Calculated properties

When monoclinic MoRu2 (C2/m) is calculated with DFT-PBEsol, the volume is 14.0 Å3/atom.

We ran BEEF-vdW on the (100) surface of LaCoNiP2 (I-4m2) (5.7 Å film) and found that its electron work function is 3.66 eV.

We ran r2SCAN+rVV10 on a neutral Si vacancy defect in tetragonal CoTi2Si2 (P4/mbm) (30-atom simulation cell) and found that its mean density of states in a window of roughly ±0.4 eV centred on EF is 0.569 states/eV per atom.

When DyNbO4 (C2/c) is calculated with hybrid DFT (HSE06), the calculated bandgap energy is 5.05 eV. Experiment gives it an optical gap of 4.93 eV (from a fit with excitons, not a Tauc plot, at room temperature, by diffuse reflectance, on a powder).

When a (100)-oriented surface of orthorhombic Pb3CdS4 (Imm2) (4.1 Å thick layer) is calculated with hybrid DFT (HSE06), the IP is 5.50 eV.

We ran vdW-DF3-opt1 on Fe substituting for Mo in A15 Mo3Al (Pm-3n) (4.17% Fe) and found that its mean density of states in a window of roughly ±0.4 eV centred on EF is 0.519 states/eV per atom.

We ran BEEF-vdW on the (10-11) surface of Y4SeS2 (R-3m) (10.0 Å film) (remark: doubtful: it includes the strain energy of another functional's geometry) and found that its surface formation energy is 1.06 J/m².

When a neutral P vacancy defect (site 1 of 4) in rhombohedral ordered In0.625Ga0.375P0.5As0.5 (R3m) (pure-element reservoirs, 48-atom supercell) is calculated with DFT (r2SCAN), the defect formation enthalpy ΔHf is 2.90 eV.

When Pb substituting for Ca in davemaoite (CaSiO3) (Pm-3m) (Pb doping level: 7.14%) is calculated with HISS+SOC, the calculated largest spacing between adjacent energy levels near the Fermi level is 6.711 eV and the calculated ε(lowest unoccupied) − ε(highest occupied) is 6.711 eV.

We ran DFT (LDA) on a (010)-oriented surface of monoclinic ordered Ta0.5Nb0.5P (Pc) (9.4 Å thick layer) (remark: doubtful: it includes the strain energy of another functional's geometry) and found that its surface formation energy is 2.83 J/m².

When a sheet of Ge4SSe3 (P21/m) (3 layers) is calculated with hybrid DFT (HSE06), the IP is 5.10 eV.

We ran hybrid DFT (HSE06) on Pb substituting for Zr (8-fold site) in trigonal Zr5Ge3O (P-31m) (sublattice concentration 1/30) and found that its substitution energy E_sub is 3.92 eV.